PBE run on A15 V₃Au [Pm3̄n] finished: density of electronic states g(E) within roughly 0.2 eV on either side of the Fermi level = 1.786 states/eV per atom
PBEsol run on A15 Nb₃Sb, -3.6% strain along the [001] axis, no transverse cell relaxation (remark: doubtful) finished: density of electronic states g(E) within roughly 0.2 eV on either side of the Fermi level = 0.463 states/eV per atom
r2SCAN run on tetragonal RuNbN [P4/nmm] finished: density of electronic states g(E) within roughly 0.2 eV on either side of the Fermi level = 0.735 states/eV per atom, orientationally averaged unscreened plasma frequency = 4.081 eV, intraband plasma energy for polarisation parallel to the basal plane = 4.667 eV, intraband plasma energy for polarisation parallel to the c axis = 2.532 eV, bulk resistivity × MFP, directional mean = 12.67 10⁻¹⁶ Ω m², product of resistivity and electron mean free path in the ab plane = 9.884 10⁻¹⁶ Ω m²
PBEsol run on D022 TaGa₃ finished: density of electronic states g(E) within roughly 0.2 eV on either side of the Fermi level = 0.194 states/eV per atom, mean magnitude of the group velocity on the Fermi surface = 3.753 10⁵ m/s, Voigt–Reuss–Hill shear modulus = 86.84 GPa, Young's modulus (Voigt–Reuss–Hill average) = 216.4 GPa, single-crystal elastic constant C11 = 247.9 GPa, single-crystal elastic constant C12 = 115.0 GPa
r2SCAN run on A15 Ta₃Au [Pm3̄n] finished: density of electronic states g(E) within roughly 0.2 eV on either side of the Fermi level = 1.362 states/eV per atom
PBE run on rock salt hafnium mononitride, +1.6% strain along the [110] axis, no transverse cell relaxation finished: density of electronic states g(E) within roughly 0.2 eV on either side of the Fermi level = 0.315 states/eV per atom, mean magnitude of the group velocity on the Fermi surface = 10.49 10⁵ m/s, orientationally averaged unscreened plasma frequency = 9.017 eV, bulk resistivity × MFP, directional mean = 6.649 10⁻¹⁶ Ω m², strain energy = 4.141 meV atom⁻¹, uniaxial stress (+ tensile, − compressive) = 7.075 GPa [expt.: HfN (Fm-3m): plasma energy 7.3 eV (film, 295 K, Drude-Lorentz fit to published optical spectra)]
r2SCAN run on trigonal Pd₂AuAgSn [P3m1] finished: density of electronic states g(E) within roughly 0.2 eV on either side of the Fermi level = 0.392 states/eV per atom, orientationally averaged unscreened plasma frequency = 6.296 eV, intraband plasma energy for polarisation parallel to the basal plane = 6.735 eV, intraband plasma energy for polarisation parallel to the c axis = 5.310 eV, bulk resistivity × MFP, directional mean = 11.11 10⁻¹⁶ Ω m², product of resistivity and electron mean free path in the ab plane = 9.980 10⁻¹⁶ Ω m²
LDA run on cubic Li₂AgIn [F4̄3m] finished: density of electronic states g(E) within roughly 0.2 eV on either side of the Fermi level = 0.308 states/eV per atom, mean magnitude of the group velocity on the Fermi surface = 10.57 10⁵ m/s
PBEsol run on cubic CdAgSb [F4̄3m], lattice fixed to that of MgAgSb finished: density of electronic states g(E) within roughly 0.2 eV on either side of the Fermi level = 0.298 states/eV per atom, mean magnitude of the group velocity on the Fermi surface = 9.385 10⁵ m/s
r2SCAN run on B2 MgLa finished: density of electronic states g(E) within roughly 0.2 eV on either side of the Fermi level = 1.020 states/eV per atom, mean magnitude of the group velocity on the Fermi surface = 3.468 10⁵ m/s, orientationally averaged unscreened plasma frequency = 3.590 eV, bulk resistivity × MFP, directional mean = 15.91 10⁻¹⁶ Ω m²
LDA run on fcc platinum finished: density of electronic states g(E) within roughly 0.2 eV on either side of the Fermi level = 1.786 states/eV per atom, mean magnitude of the group velocity on the Fermi surface = 4.321 10⁵ m/s, orientationally averaged unscreened plasma frequency = 8.892 eV, bulk resistivity × MFP, directional mean = 3.433 10⁻¹⁶ Ω m² [expt.: plasma energy 5.15 eV (Drude fit by eye to infrared optical constants)]
PBEsol run on orthorhombic WZrTi₂N₂ [Amm2], lattice fixed to that of HfZrTi₂N₂ finished: density of electronic states g(E) within roughly 0.2 eV on either side of the Fermi level = 0.598 states/eV per atom, orientationally averaged unscreened plasma frequency = 3.130 eV, bulk resistivity × MFP, directional mean = 15.50 10⁻¹⁶ Ω m²
r2SCAN run on rhombohedral barium plumbate [R3m] finished: density of electronic states g(E) within roughly 0.2 eV on either side of the Fermi level = 0.086 states/eV per atom
r2SCAN run on tetragonal lanthanum carbide [I4/mmm], ε_[110] = +1%, uniaxial finished: density of electronic states g(E) within roughly 0.2 eV on either side of the Fermi level = 0.316 states/eV per atom, mean magnitude of the group velocity on the Fermi surface = 7.677 10⁵ m/s, orientationally averaged unscreened plasma frequency = 5.877 eV, bulk resistivity × MFP, directional mean = 12.32 10⁻¹⁶ Ω m²
PBEsol run on Ni3S2 [R32] finished: density of electronic states g(E) within roughly 0.2 eV on either side of the Fermi level = 0.387 states/eV per atom, Voigt–Reuss–Hill shear modulus = 62.12 GPa, Young's modulus (Voigt–Reuss–Hill average) = 163.5 GPa, single-crystal elastic constant C11 = 244.4 GPa, single-crystal elastic constant C12 = 135.4 GPa, single-crystal elastic constant C13 = 84.39 GPa
MS2 run on B2 MgPd finished: density of electronic states g(E) within roughly 0.2 eV on either side of the Fermi level = 0.438 states/eV per atom